Computed values

When C6H8N2O2 (P21/c, no. 14) is calculated with BEEF-vdW, the atomic volume is 9.7 A^3/atom. Experimentally, it has a volume of 9.31 Å³/atom (293 K, diffraction).